Calculated properties

Q: What does r²SCAN give for 2H-germanium (under biaxial strain of +1.2% in the (11-20) plane) (remark: without LO-TO splitting)?
A: The highest zone-center phonon is 291 cm-1.
Measurements on unstrained Ge (4-layer polytype, P63/mmc) find a highest zone-centre phonon of 299 cm⁻¹ (powder, Raman).

Q: What does LDA give for γ-molybdenum monocarbide [#187] (under biaxial strain of +2% in the (10-10) plane) (remark: without LO-TO splitting)?
A: The highest zone-center phonon is 596 cm-1.

Task: estimate the PBEsol result for trigonal GaMg2La3 [#164] (in the La3In2Ga lattice) (remark: without LO-TO splitting).
Answer: highest zone-center phonon 211 cm-1

Q: What does MACE-MPA-0 (machine-learned potential) give for tetragonal Al2Zn2La [#123] (remark: without LO-TO splitting)?
A: The highest zone-center phonon is 244 cm-1.

Task: estimate the PBEsol result for GeSi6C [P3m1] (+1.5% biaxial strain in the (0001) plane, other dimensions held) (remark: without LO-TO splitting).
Answer: highest zone-center phonon 622 cm-1

Task: estimate the PET-OMat-S (machine-learned potential) result for monoclinic Ga2Na2Se3Te [#5] (in the Ag2Ga2Se3Te lattice) (remark: without LO-TO splitting).
Answer: highest zone-center phonon 241 cm-1

Q: What does PBEsol give for Ca3Al2As4 [C2/c] (+2.4% biaxial strain in the (010) plane) (remark: without LO-TO splitting)?
A: The highest zone-center phonon is 353 cm-1.

Task: estimate the PBEsol result for tetragonal CuAgHf [#107] (remark: without LO-TO splitting).
Answer: highest zone-center phonon 181 cm-1

Q: What does PET-OMat-S (machine-learned potential) give for orthorhombic AlTaNb [#74] (remark: without LO-TO splitting)?
A: The highest zone-center phonon is 480 cm-1.

Q: What does HSE06+D3(BJ) give for NbOClBr2 [C2] (-2.4% uniaxial strain along [100]) (remark: without LO-TO splitting)?
A: The highest zone-center phonon is 703 cm-1.

Task: estimate the r²SCAN result for rhombohedral Bi2PdSrO6 [#146] (remark: without LO-TO splitting).
Answer: highest zone-center phonon 618 cm-1

Q: What does PET-OMat-S (machine-learned potential) give for tetragonal Sn4NiPd [#123] (under an applied pressure of 2 GPa) (remark: without LO-TO splitting)?
A: The highest zone-center phonon is 165 cm-1.

Task: estimate the r2SCAN+D3(BJ) result for monoclinic Sn5SiAs6 [#8] (remark: without LO-TO splitting).
Answer: highest zone-center phonon 385 cm-1

Q: What does PBEsol give for trigonal Mn3VGe2C2 [#156] (remark: without LO-TO splitting)?
A: The highest zone-center phonon is 680 cm-1.

Q: What does HSE06 give for LaHS2 [P21/m] (-1% uniaxial strain along [100]) (remark: without LO-TO splitting)?
A: The highest zone-center phonon is 2707 cm-1.

Task: estimate the PET-OMAD-S (machine-learned potential) result for rhombohedral germylsodium (NaGeH3) [#160] (remark: without LO-TO splitting).
Answer: highest zone-center phonon 1716 cm-1

Q: What does PBEsol give for CuAu-ordered copper aluminum sulfide (remark: without LO-TO splitting)?
A: The highest zone-center phonon is 450 cm-1.
When CuAlS2 (I-42d) is measured, the highest zone-centre phonon is 446 cm⁻¹ (single crystal, 300 K, Raman scattering).

Q: What does r²SCAN give for Cd4HgSe5 [I-4] (remark: without LO-TO splitting)?
A: The highest zone-center phonon is 188 cm-1.

Task: estimate the r²SCAN result for cubic Ag4HF3 [#221] (remark: without LO-TO splitting).
Answer: highest zone-center phonon 297 cm-1

Task: estimate the MACE-MPA-0 (machine-learned potential) result for tetragonal Al2PtFe [#123] (remark: without LO-TO splitting).
Answer: highest zone-center phonon 392 cm-1

Task: estimate the HSE06 result for rhombohedral BiNa2KBr6 [#146] ((0001) biaxial strain, ε_∥ = +1.6%, ε_⊥ = 0) (remark: without LO-TO splitting).
Answer: highest zone-center phonon 159 cm-1

Q: What does r2SCAN+D3(BJ) give for SeO2 [P42/mbc] (+0.75% shear strain between [110] and [001]) (remark: without LO-TO splitting)?
A: The highest zone-center phonon is 943 cm-1.

Task: estimate the PBEsol result for hexagonal PbSn2Si [#187] (in the Sn2GeSi lattice) (remark: without LO-TO splitting).
Answer: highest zone-center phonon 465 cm-1

Q: What does HSE06 give for orthorhombic Pt2YLa [#38] (under biaxial strain of +1.6% in the (001) plane) (remark: without LO-TO splitting)?
A: The highest zone-center phonon is 153 cm-1.

Task: estimate the r²SCAN result for Sr2Fe2OS2H2 [I4/mmm] (remark: without LO-TO splitting).
Answer: highest zone-center phonon 955 cm-1

Q: What does r²SCAN give for BaVF6 [R-3m] (remark: without LO-TO splitting)?
A: The highest zone-center phonon is 623 cm-1.

Task: estimate the rVV10 result for hexagonal hafnium ditelluride (HfTe2) [#186] (in the TiTe2 lattice) (remark: without LO-TO splitting).
Answer: highest zone-center phonon 192 cm-1

Q: What does r²SCAN give for cubic CdMnIn2F6 [#225] (in the In2MnZnF6 lattice) (remark: without LO-TO splitting)?
A: The highest zone-center phonon is 556 cm-1.

Task: estimate the r²SCAN result for rhombohedral CdMgO2 [#160] (remark: without LO-TO splitting).
Answer: highest zone-center phonon 567 cm-1

Q: What does PBEsol give for cubic CoCr2 [#227] (remark: without LO-TO splitting)?
A: The highest zone-center phonon is 346 cm-1.

Q: What does r²SCAN give for tetragonal SnHgCu2Te4 [#121] (under +2.25% shear between [110] and [001]) (remark: without LO-TO splitting)?
A: The highest zone-center phonon is 187 cm-1.

Q: What does PET-OMAD-S (machine-learned potential) give for tetragonal GaHg2CuS4 [#82] (remark: without LO-TO splitting)?
A: The highest zone-center phonon is 333 cm-1.